Calculated properties

Calculations on ordered PbSe₀.₂₅Te₀.₇₅ (Pm) with HSE06 yield a calculated largest gap near EF of 0.741 eV and a calculated gap between the highest occupied and lowest unoccupied levels of 0.741 eV.
With LDA, we obtain for substitutional gallium on the iron site (GaFe) in Cs₃FeBr₅ (I4/mcm) (substitution level 1/4) a calculated largest gap near EF of 1.895 eV and a calculated gap between the highest occupied and lowest unoccupied levels of 0.000 eV.
With r2SCAN+D3(BJ)-ATM+SOC, we obtain for Sr₄Ag (I4/m) a density of states within about 0.2 eV of the Fermi energy of 1.161 states/eV per atom.
Calculations on Bi substituting for Ti in TiRh3 (Pm-3m) (25% Bi) with MS2 yield a density of states within about 0.4 eV of the Fermi energy of 0.678 states/eV per atom.
With PBEsol, we obtain for the (100) surface of triuranium octaoxide (Cmmm) (thickness t = 3.5 Å) a specific surface energy of 0.7 J/m2.
With MACE-MPA-0 (machine-learned potential), we obtain for Zn substituting for Si in Ti5Si3 (P63/mcm) (1 in 18) a ΔE_sub of 1.9 eV.
With PBEsol, we obtain for a (101) thin film of Ta₂Al (≈10-Å-thick layer) a density of states within about 0.2 eV of the Fermi energy of 0.835 states/eV per atom.
With PBEsol, we obtain for the (10-10) surface of MnFeSi (P-62m) (5.5 Å film) a net magnetic moment μ of 1.6 μB/atom.
Calculations on neutral aluminum on the molybdenum site (AlMo) (next to 12 Al) in ordered W₀.₅Mo₁.₅CuAl₅ (Cmmm) (pure-element reservoirs, 32-atom supercell) with HSE06 (remark: doubtful: it includes the strain energy of another functional's geometry) yield a defect formation enthalpy ΔHf of 2.9 eV.
With r2SCAN+SOC, we obtain for BaAgSi (P6₃/mmc) an E_f of -0.3 eV atom⁻¹.
With PBEsol, we obtain for the (100) surface of Pd2Al (Pnma) (10.8 Å film) a density of states within about 0.2 eV of the Fermi energy of 0.406 states/eV per atom.
With PBEsol, we obtain for Ag substituting for Cu in YScCu2O4 (P-3m1) (1 in 8) a ΔE_sub of 0.5 eV.
With TM, we obtain for the (010) surface of Au6AgIn3 (P21/m) (4.6 Å film) (remark: doubtful: it includes the strain energy of another functional's geometry) a specific surface energy of 1.0 J/m2.
With MS0, we obtain for the (100) surface of CaPtAl (P4/nmm) (thickness t = 10.5 Å) a density of states within about 0.2 eV of the Fermi energy of 0.553 states/eV per atom.
With r2SCAN+SOC, we obtain for a neutral yttrium vacancy (VY) in Y₄ZrN₅ (I4/m) (30 atoms/cell) a density of states within about 0.4 eV of the Fermi energy of 0.015 states/eV per atom.
With PBEsol, we obtain for AlB2-type tungsten diboride a density of states within about 0.4 eV of the Fermi energy of 0.432 states/eV per atom.
Calculations on the (101̄0) surface of Y₃NiIn₃Sn₂ (P6̄2m) (thickness t = 13.0 Å) with PBEsol yield a density of states within about 0.2 eV of the Fermi energy of 0.505 states/eV per atom.
With HSE06+D3(BJ), we obtain for a 2D slab of Bi₂Sb₄Se₃Te₆ (Cm) (layer count 1) a calculated Eg of 1.1 eV.
Calculations on Sc substituting for Y (site 2 of 2) in Y3GeTe2 (C2/m) (1 in 18) with r²SCAN yield a density of states within about 0.4 eV of the Fermi energy of 0.330 states/eV per atom.
Calculations on the (100) surface of FeCuAl (P4/nmm) (5.8 Å film) with HSE06 yield a net magnetic moment μ of 1.0 μB/atom.
With PBEsol, we obtain for neutral aluminum on the silver site (AlAg) (site 2 of 3) in Ag₃Al₅ (P4mm) (supercell of 32 atoms, under aluminum-rich conditions) a defect formation enthalpy ΔHf of 0.1 eV.
With HSE06, we obtain for substitutional silver on the nickel site (AgNi) in SrNi₂Zn₃ (P6/mmm) (substitution level 1/12) a density of states within about 0.4 eV of the Fermi energy of 0.392 states/eV per atom.
Calculations on substitutional antimony on the selenium site (SbSe) in chalcopyrite silver aluminium selenide (substitution level 1/16) with LDA (remark: doubtful: it includes the strain energy of another functional's geometry) yield a ΔE_sub of 2.1 eV.
With r²SCAN, we obtain for the (110) surface of TiAuAl (F-43m) (8.5 Å film) a specific surface energy of 2.0 J/m2.
With r²SCAN, we obtain for Nb₅Ga₃ (I4/mcm) a lattice parameter along the a axis of 10.31 Å, a c-axis lattice parameter of 5.062 Å, a D_calc of 8.313 g/cc, an average nearest-neighbor distance of 2.673 Å and a min. internuclear distance of 2.531 Å. Measurements on Nb5Ga3 (I4/mcm) find a = 10.301, c = 5.06 Å (diffraction structure refinement).
Calculations on the (001) surface of Au2Cu13 (P-1) (11.0 Å film) with AM05 yield a calculated Eg of 0.0 eV.
Calculations on neutral sulfur on the platinum site (SPt) in TiPtS₄ (P3̄m1) (pure-element reservoirs, 36-atom supercell) with rev-vdW-DF2 (remark: doubtful: it includes the strain energy of another functional's geometry) yield a defect formation enthalpy ΔHf of 2.0 eV.
With vdW-DF3-opt1, we obtain for the (110) surface of Ti₂RuRh (Fm3̄m) (thickness t = 10.8 Å) a density of states within about 0.2 eV of the Fermi energy of 0.695 states/eV per atom.
Calculations on substitutional lead on the cobalt site (PbCo) (12-fold site) in Co₂Al₅ (P6₃/mmc) (substitution level 1/8) with optB86b-vdW yield a density of states within about 0.4 eV of the Fermi energy of 0.387 states/eV per atom.
Calculations on substitutional nickel on the gold site (NiAu) in delta-AuSn (substitution level 1/16) with LDA (remark: doubtful) yield a density of states within about 0.4 eV of the Fermi energy of 0.338 states/eV per atom.
With SCAN+rVV10, we obtain for Mg3ScAlSiO8 (Cm) (remark: doubtful) a directionally averaged hole effective mass (harmonic mean) of 2.427 m₀.
Calculations on the (112̄0) surface of EuAl₂Ge₂ (P3̄m1) (thickness t = 6.3 Å) with PBEsol yield a net magnetic moment μ of 1.4 μB/atom.